DFT results

1. PdAuZn10 in C2/m, no. 12: DFT-r2SCAN DOS within ~0.4 eV of E_F 0.210 states/eV per atom
2. Föppl-structure LiO, +1.6% equibiaxial strain in (10-10): vdW-DF theoretical direct gap E_g,dir 2.172 eV [experiment: unstrained LiO (P63/mmc): optical gap = 3.0 eV (powder, 295 K, UV/Vis diffuse reflectance)]
3. MgAg2TiS4 in I-4: MACE-MPA-0 (machine-learned potential) Voigt–Reuss–Hill shear modulus 14.33 GPa, Young's modulus (Voigt–Reuss–Hill average) 39.11 GPa, elastic constant C11 60.47 GPa, elastic constant C12 41.79 GPa, elastic constant C13 42.79 GPa, elastic constant C33 57.49 GPa
4. TiMoS2Se2 in P-6m2: DFT (LDA) frequency of the lowest Γ-point optical mode (negative values denote imaginary frequencies) 30.69 cm⁻¹
5. α-GeTe, uniaxially strained by +1% along [11-20]: WC average volume per atom 26.3 Å3/atom [experiment: unstrained GeTe (Fm-3m): volume = 27.16 Å³/atom (diffraction)]
6. Hf3TaIn8 in I4/mmm, no. 139: MACE-MPA-0 (machine-learned potential) v_t (polycrystal) 1.661 km/s, Θ_D (elastic) 195.6 K
7. Zn2GaAl2 in I4/mmm: DFT-PBEsol frequency of the lowest Γ-point optical mode (negative values denote imaginary frequencies) 49.50 cm⁻¹
8. CaPbScIn in F-43m, no. 216: SOGGA average volume per atom 25.1 Å3/atom
9. CdNiC2O6 in R-3, no. 148: r2SCAN+rVV10 (remark: doubtful) conduction-band effective mass 6.43 m_e
10. KScIn2I5Cl in P1, no. 1: DFT-HSE06 (remark: without LO-TO splitting) highest Γ-point phonon frequency 288 cm⁻¹
11. KTlI2 in R3m: WC bulk elastic modulus 15 GPa
12. Mo2SnC in P-6m2, no. 187: PBEsol+DMFT theoretical energy gap 0.00 eV